Calculated properties

- AlB2P3 in P3m1: MS2 calculated energy band gap 0.6 eV
- (010)-oriented CuSr2O3 surface in Immm, 3.9 Å film: GGA-PBEsol calculated energy band gap 0.0 eV; vs lab value: bulk CuSr2O3 (Immm): optical gap 1.5 eV (roughly, the absorption edge, at an unstated temperature)